ScLuO$_{3}$ in R-3c, #167 by DFT (r2SCAN) → hole mass (harmonic mean over directions) 0.875 m_e
zirconium germanate in Cmmm, #65 by TPSS → volume 11.4 Å³/atom; vs expt.: ZrGeO4 (I41/a): volume 10.41 Å³/atom (diffraction)